First-principles data

PET-OMat-S (machine-learned potential) run on In₂Ga₈As₅Sb₅ in Cm finished: formation energy = -0.20 eV/atom
MACE-MPA-0 (machine-learned potential) run on InAlSe3 in R3c finished: bulk modulus = 61 GPa
PBEsol run on Zr4In2BO in P-3m1, at 8 GPa finished: lattice constant a = 3.321 Å, lattice constant c = 14.32 Å, density = 7.543 g/cm³, mean distance to the nearest neighbour = 2.459 Å, shortest distance from In to its first shell of neighbours = 3.014 Å, longest distance from In to its first shell of neighbours = 3.321 Å
PBE run on CuAlTe₂ (copper aluminum telluride) in P3m1 finished: volume = 28.6 Å³/atom
r2SCAN run on Heusler Ni₂MnSn in Fm3̄m (remark: doubtful: it includes the strain energy of another functional's geometry) finished: formation energy = -0.26 eV/atom; vs lab value: formation enthalpy -119 kJ/mol, or -0.308 eV per atom (give or take 0.03, by high-temperature direct reaction calorimetry)
PET-MAD-S 1.6+D3(BJ) (machine-learned potential) run on RuAsP in Pmn2₁ finished: bulk modulus = 152 GPa
PBE run on MgSiO₃ (magnesium metasilicate) in C2/m (remark: without LO-TO splitting) finished: highest zone-center phonon frequency = 1006 cm-1; vs lab value: MgSiO3 (R-3): highest zone-centre phonon 802 cm⁻¹ (powder, 293 K, Raman spectroscopy)
r2SCAN run on Ba₃PbO (barium lead oxide) in Pm3̄m, on the lattice of Sr3PbO finished: mean distance to the nearest neighbour = 2.801 Å, mean distance from the Ba site to its 2 nearest neighbours = 2.586 Å
LAK run on rock salt caesium chloride (remark: without LO-TO splitting) finished: highest zone-center phonon frequency = 116 cm-1; vs lab value: CsCl (Pm-3m): highest zone-centre phonon 101 cm⁻¹ (film, far-infrared transmission)
PBE run on InGaAlP₃ (indium gallium aluminum phosphide) in P3m1, P3m1 order with 0% unlike pairs finished: lattice constant a = 3.997 Å, lattice constant c = 19.63 Å, density = 3.722 g/cm³, mean distance to the nearest neighbour = 2.417 Å
PBE run on BaMgOSe in Pm finished: formation energy = -2.00 eV/atom
PBEsol run on TaSi₅Ge₆ in Pmm2 (remark: doubtful) finished: density of states within about 0.4 eV of the Fermi level = 0.300 states/eV per atom
PBEsol run on NbWSe₃S, sheet finished: calculated band gap = 0.00 eV
SevenNet-0 (machine-learned potential) run on W2MoTaS8 in P3m1 (remark: doubtful: it includes the strain energy of another functional's geometry) finished: formation energy = -0.90 eV/atom
PBE run on PtTe2 in P-3m1, -0.5% biaxial strain in the (10-10) plane finished: lattice constant c = 5.356 Å, density = 9.674 g/cm³, mean distance to the nearest neighbour = 2.721 Å, shortest distance from Pt to its first shell of neighbours = 2.721 Å, longest distance from Pt to its first shell of neighbours = 2.726 Å, strain normal to the (10-10) plane = 0.291 %; vs lab value: unstrained PtTe2 (CdI2 type, P-3m1): a = 4.01, c = 5.201 Å; unstrained PtTe2 (moncheite, P-3m1): density 10.16 g/cm³
SCAN run on tetragonal lead titanium oxide (remark: doubtful: it relaxed to a cell whose proportions differ from the given one's by over 8%) finished: lowest optical phonon at the zone centre (negative if imaginary) = 93.75 cm⁻¹